Q: What does PBE give for h-BN-type MgO?
A: The theoretical band gap is 3.42 eV.
As measured, MgO (Fm-3m) has a band gap of 7.8 eV.

Q: What does PBEsol give for A-type Lu2O3 in P-3m1?
A: The theoretical band gap is 3.47 eV.
In experiments on Lu2O3 (Ia-3), the band gap is 5.5 eV.

Q: What does HSEsol give for H4MnO2Cl2 in C2/m, #12?
A: The theoretical band gap is 4.89 eV.

Task: estimate the PBE0 result for In2AlP2Sb in Imm2, #44 ((001) in-plane biaxial strain of -1%).
Answer: theoretical band gap 1.78 eV

Task: estimate the r2SCAN result for ordered Sn0.5Ge0.5Te in R-3m, #166 ((11-20) in-plane biaxial strain of -1%).
Answer: theoretical band gap 0.00 eV

Task: estimate the vdW-DF-cx result for Nb2CN in Fd-3m, #227.
Answer: theoretical band gap 0.00 eV

Task: estimate the HSE06 result for C in Fd-3m, #227.
Answer: theoretical band gap 5.85 eV
When C (Fd-3m) is measured, the band gap is 5.5 eV (diamond).

Q: What does HSE06 give for wurtzite InAs?
A: The theoretical band gap is 0.00 eV.
Experiment gives InAs (wurtzite, P63mc) a band gap of 0.44 eV (nanostructure, 300 K, polarized photocurrent spectroscopy).